Simulation summary

Calculations on hexagonal CdTe with PW91 yield a mean atomic volume of 35.8 Å^3/atom. Experimentally, CdTe (F-43m) has a volume of 34.01 Å³/atom (diffraction).